Computed values

## half-Heusler ScNiSb
HSE06 hybrid DFT results
calculated band gap: 0.39 eV
measured: band gap 0.38 eV (Arrhenius fit of resistivity)

## Ba<sub>3</sub>W<sub>2</sub>O<sub>9</sub> (R-3c, no. 167), temperature: 900, bands: hse06, carriers: electrons, doping: 19
AMSET without the carriers' screening of phonons (r2SCAN's bands fitted to HSE06's, without spin-orbit coupling) results
AMSET-calculated electron mobility μ<sub>e</sub> at 900 K: 0.0 cm2/V·s
electron mobility μ<sub>e</sub> at 900 K along the second-highest-mobility axis (AMSET): 0.0 cm2/V·s
Fröhlich scattering fraction for electrons in the impurity-free crystal at 900 K: 99 %
Fröhlich scattering rate for electrons in the pristine material at 900 K: 1732.6 per ps
AMSET carrier mobility at an n-type doping level of 10¹⁹ cm⁻³ and T = 900 K: 0.0 cm2/V·s
electrical conductivity at an electron concentration of 10¹⁹ cm⁻³ and 900 K (AMSET): 0.00 S/cm

## SrZn<sub>5</sub> (P6/mmm, no. 191)
r2SCAN with the coupling to phonons results
linear specific heat coefficient at the r2SCAN level: 7.12 mJ/(mol K²)

## Cu<sub>2</sub>NiTeO<sub>6</sub> (I2<sub>1</sub>2<sub>1</sub>2<sub>1</sub>, no. 24)
HSE06, on the structure from r2SCAN+U, of the electrons alone, at long wavelengths results
HSE06 refractive index: 2.081
birefringence at the HSE06 level: 0.012

## RbCrV2O7 (P21/c), temperature: 300
Boltzmann equation in r2SCAN+U results
mean relative phonon linewidth at 300 K (BTE, r2SCAN+U): 2.86 %
off-diagonal share of the phonon thermal conductivity at 300 K in an r2SCAN+U BTE calculation: 34.76 %

## NaGaH<sub>4</sub> (Cmcm, no. 63)
Boltzmann equation in r2SCAN results
r2SCAN average phonon linewidth-to-frequency ratio at 300 K: 23.6 %

## LaBiTe (Pnma, no. 62)
r2SCAN+rVV10 results
net magnetization: 0.00 Bohr magnetons per atom

## BiAsO4 (I41/a)
r2SCAN meta-GGA results
phonon thermal conductivity κ<sub>ph</sub> in the direction where it is highest, from the Boltzmann equation with r2SCAN at 300 K: 2.92 W m-1 K-1